First-principles data

HSE06@PBE gives MgO (F-43m) a calculated band gap of 5.2 eV. As measured, MgO (Fm-3m) has a band gap of 7.77 eV (reflectance). PET-OMAD-S (machine-learned potential) predicts that InBN2 (P3m1) has an E_f of 0.1 eV per atom. r²SCAN predicts that Zr2SiGeO8 (Pmmm) has an average electron effective mass of 0.42 m_0. revPBE predicts that orthorhombic ordered Sr0.5Ca0.5ZrO3 (Imm2) (at 10 GPa) has a calculated lowest direct bandgap of 3.932 eV. MACE-MPA-0 (machine-learned potential) predicts that rhombohedral Cu5W (R-3c) (remark: without LO-TO splitting) has a highest-frequency Γ mode without LO–TO splitting of 222 cm^-1. SevenNet-0 (machine-learned potential) predicts that In3AlO6 (R3) (-2% biaxial strain in the (10-10) plane) has a volume of 12 Å³/atom. r²SCAN gives CaF2 (Fm-3m) (remark: without LO-TO splitting) a highest-frequency Γ mode without LO–TO splitting of 327 cm^-1. When CaF2 (Fm-3m) is measured, the highest zone-centre phonon is 323 cm⁻¹ (fluorite, single crystal, 300 K, Raman spectroscopy). SevenNet-l3i5+D3(BJ) (machine-learned potential) predicts that hexagonal cadmium(II) selenide has a bulk modulus K of 49 GPa. As measured, CdSe (P63mc) has a bulk modulus of 53 GPa. r²SCAN gives hexagonal WTaS4 (P-6m2) (+2% biaxial strain in the (0001) plane, other dimensions held) a calculated band gap of 0.0 eV. r²SCAN gives trigonal Ta5ZrC6 (P-3m1) (+2% uniaxial strain along [11-20]) a cell length a of 3.187 Å, a cell length c of 15.52 Å, a density of 12.84 g/cc, a mean NN distance of 2.232 Å, a shortest C–X distance (X in the first shell) of 2.216 Å and a longest C bond length in the first coordination shell of 2.334 Å. PBE predicts that hexagonal CoTiSi (P-62m) (-3% uniaxial strain along [1-100]) has a volume of 13 Å³/atom. PBE+D3 gives trigonal PbSi7C8 (P3m1) a calculated band gap of 0.1 eV. SevenNet-0 (machine-learned potential) predicts that In5P2As2Sb (R3m) has an E_f of -0.2 eV per atom. HSE06@PBE predicts that wurtzite-derived magnesium germanium nitride (+1.5% uniaxial strain along [001]) has a calculated lowest direct bandgap of 4.070 eV. Experimentally, MgGeN2 (Pna21) has a band gap of 4.28 eV (film, optical transmittance). TPSS predicts that orthorhombic Nb2HfPb3O9 (Cmmm) (+2% biaxial strain in the (100) plane) has a DOS within ~0.4 eV of EF of 0.301 states/eV per atom. HSE06 predicts that rock-salt AgBr (Fm-3m) has a calculated lowest direct bandgap of 3.989 eV. Experimentally, AgBr (phase not stated) has a smallest direct gap of 4.44 eV (4.2 K, exciton peak plus binding energy, optical absorption). PBEsol gives orthorhombic ferric niobate (Cmmm) (no spin) a cell length a of 6.337 Å, a cell parameter along the b axis of 6.444 Å, a cell length c of 2.977 Å, a density of 5.812 g/cc and a mean NN distance of 1.916 Å. MACE-MPA-0 (machine-learned potential) predicts that Sc2TaVAl2As2 (Pm) (at 1.5 GPa) has a volume of 17 Å³/atom. PET-MAD-S 1.6 (machine-learned potential) predicts that tetragonal BiNb (I41md) (-1.6% biaxial strain in the (001) plane) has a volume of 23 Å³/atom. PET-OMat-S (machine-learned potential) gives rhombohedral Cu3NiPt (R3m) a volume of 13 Å³/atom. PW91 gives rhombohedral NiRu (R-3m) (+2% biaxial strain in the (0001) plane) a DOS within ~0.2 eV of EF of 1.459 states/eV per atom. HSE06 predicts that tetragonal silver indium ditelluride (I-42d) has a calculated band gap of 0.5 eV. When it is measured, the band gap is 0.96 eV (chalcopyrite). LDA predicts that cubic ordered Mg0.25Zn0.75S (Pm-3m) (at 2.5 GPa) (remark: doubtful) has a DOS within ~0.2 eV of EF of 0.107 states/eV per atom. PET-MAD-S 1.6 (machine-learned potential) gives tetragonal tantalum diarsenide (I4/mmm) a bulk modulus K of 128 GPa.